{"compound": "V₂CrGaO₆", "space_group": "R3", "method": "LDA", "average DOS within approximately ±0.2 eV of the Fermi level [states/eV per atom]": 0.519, "spin polarization P close to the Fermi level [%]": 99.97, "largest local spin magnetic moment μ_spin [Bohr magnetons]": 2.139}
{"compound": "Ag8Ga", "space_group": "I4/mmm", "method": "r2SCAN", "bulk modulus K [GPa]": 102}
{"compound": "C₄H₄I₂CdN₂", "space_group": "C2/c", "method": "r2SCAN+D3(BJ)", "remark": "without LO-TO splitting", "highest optical phonon frequency at Γ [cm⁻¹]": 3213}
{"compound": "MnGa₆", "space_group": "Cmcm", "method": "WC", "average DOS within approximately ±0.4 eV of the Fermi level [states/eV per atom]": 0.333}
{"compound": "Fe₂B", "space_group": "I4/mcm", "system": "under 3 GPa", "method": "rSCAN", "average DOS within approximately ±0.2 eV of the Fermi level [states/eV per atom]": 0.441, "spin polarization P close to the Fermi level [%]": -56.22, "largest local spin magnetic moment μ_spin [Bohr magnetons]": 2.468, "expt.": "Fe2B (tetragonal CuAl2-type, I4/mcm) at ambient pressure: ordered moment 1.9 μB (for Fe)"}
{"compound": "BaZrPb₂O₆", "space_group": "P4mm", "method": "r2SCAN", "heat of formation [eV atom⁻¹]": -2.3}
{"compound": "ScInB₂N₄", "space_group": "P4/mmm", "method": "PBEsol", "lowest optical-branch frequency at the BZ center (negative for an imaginary mode) [cm⁻¹]": -731.8}
{"compound": "KGdSSe", "space_group": "R3m", "method": "LC-ωPBE", "theoretical bandgap energy [eV]": 7.4}